Within r²SCAN, Cu3Cr2NiO6 in C2/m is found to have a magnetic moment of 0.6 μB/atom.

Cu6Zn in #166 (-1.5% biaxial strain parallel to (0001)) was studied in GGA-PBEsol, where its strain normal to the (0001) plane equals 1.132 %.

Within r2SCAN+D3(BJ)-ATM, Hf3MoN2 in #9 is found to have a density of states within about 0.4 eV of the Fermi level of 0.378 states/eV per atom.

Within GGA-PBEsol, La3Pb in #221 (remark: without LO-TO splitting) is found to have a highest zone-center phonon of 119 cm-1.

In experiments on unstrained Cu2CoSnS4 (tetragonal, I-42m), the density is 4.577 g/cm³ (calculated from lattice parameters, X-ray). Within GGA-PBEsol, Cu2CoSnS4 in #42 (+3% axial strain in the [001] direction) is found to have a lattice constant a of 7.455 Å, a lattice constant b of 7.481 Å, a lattice constant c of 10.80 Å, a density of 4.773 g/cm³, a mean distance to the nearest neighbour of 2.262 Å and a shortest distance from Co to its first shell of neighbours of 2.217 Å.

Within PBE+D3(BJ), Ta2WS6 in #8 (+1.5% biaxial strain parallel to (001)) is found to have a longest distance from W to its first shell of neighbours of 2.431 Å and a strain normal to the (001) plane of -0.431 %.

LiAgF2 in #166 was studied in GGA-PBE, where its electron effective mass equals 1.05 m_e.

Within LDA+U, Cu2CdSnO4 in C2/m (remark: doubtful: the gap is so narrow that the bands may be inverted) is found to have an electron effective mass of 0.38 m_e.

CoPtPdNi in #47 was studied in EAM (force field), where its lowest optical phonon at the zone centre (negative if imaginary) equals 121.0 cm⁻¹.

In experiments on unstrained PbTe (Fm-3m), the volume is 33.90 Å³/atom (diffraction). rock-salt PbTe in #225 (-1.5% axial strain in the [111] direction) was studied in CHGNet 0.3.0 (machine-learned potential), where its volume equals 35 Å³/atom.

In2AlP2As in P3m1 was studied in PBEsol+D3(BJ), where its formation energy equals -0.2 eV/atom.

AlMoN2 in P-3m1 (on the lattice of CrMoN2) was studied in PET-OMat-S (machine-learned potential), where its lowest optical phonon at the zone centre (negative if imaginary) equals 227.3 cm⁻¹.

Within MACE-MPA-0 (machine-learned potential), Hf6CO in #149 is found to have a bulk modulus of 144 GPa.

Measurements on MnTiO3 (R3c) find an ordered moment of 3.9 μB (for Mn, at 2 K, by neutron diffraction). MnTiO3-II was studied in r²SCAN, where its largest spin moment on one atom equals 4.431 μB.

Within PET-OMat-S (machine-learned potential), ZnBi2O6 in #136 (+3% biaxial strain parallel to (001)) is found to have a volume of 14 Å³/atom.

Within GGA-PBE, CuPt-ordered InGaSb2 in R3m is found to have a volume of 34 Å³/atom.